formula & space group & functional & V/N [A^3/atom] & experiment \\
\hline
Sc$_{2}$SeSi & R$\bar{3}$m & PBEsol & 19.8 & - \\
PtCu$_{3}$ intermetallic & Fmmm & rev-vdW-DF2 & 12.7 & - \\
tantalum selenide (Ta$_{5}$Se$_{2}$) & I4/mmm & r2SCAN+D3(BJ) & 18.7 & - \\
potassium zirconium fluoride (K$_{2}$ZrF$_{6}$) & C2/c & r2SCAN+SOC & 14.4 & volume = 14.49 Å³/atom (295 K, diffraction) \\
hafnium niobium silicide (HfNb$_{2}$Si$_{2}$) & P4/mbm & r2SCAN+SOC & 16.4 & - \\
scandium manganese sulfide (Sc$_{3}$MnS$_{4}$) & Pm$\bar{3}$m & r2SCAN & 17.6 & - \\
Ti$_{2}$Pt$_{2}$In intermetallic & P4/mbm & PBEsol & 16.8 & - \\
palladium chromium oxide (PdCrO$_{4}$) & I4$_{1}$md & r2SCAN & 10.0 & - \\
ordered Ta$_{0.75}$Nb$_{0.25}$As$_{0.5}$P$_{0.5}$ & Cm & PET-MAD-S 1.6 (machine-learned potential) & 16.6 & - \\
La$_{6}$PS$_{5}$ & C2/m & PET-MAD-S 1.6 (machine-learned potential) & 25.8 & - \\
Cs$_{2}$SrMgBi$_{2}$ intermetallic & P$\bar{4}$m2 & HSE06 & 44.5 & - \\
AtCoO$_{6}$Pb & P312 & PBEsol & 13.7 & - \\